Computed values

NaLaFeTaO6 (space group F-43m, cubic) by PBE (remark: doubtful) → atomic volume 11.7 A^3/atom
InBN2 (space group P3m1, trigonal) by PBEsol → atomic volume 10.3 A^3/atom
HfTiVN3 (space group P3m1), at 8 GPa by r2SCAN → atomic volume 9.7 A^3/atom
Al3As2Sb (space group C222, orthorhombic) by LAK → atomic volume 25.8 A^3/atom
VTaC2 (space group P-6), +1.2% biaxial strain in the (11-20) plane by MACE-MPA-0 (machine-learned potential) → atomic volume 11.1 A^3/atom
chalcopyrite MgSiN2 (space group I-42d), +0.8% uniaxial strain along [001] by PBE → atomic volume 10.8 A^3/atom
Te4Se5 (space group P1, triclinic), P1 order with 67% unlike pairs by PBEsol → atomic volume 27.7 A^3/atom
CaMg2Sb2 (space group P-3m1, trigonal), +1.5% biaxial strain in the (0001) plane by LDA → atomic volume 27.6 A^3/atom [expt.: unstrained CaMg2Sb2 (P-3m1): volume = 28.51 Å³/atom (diffraction)]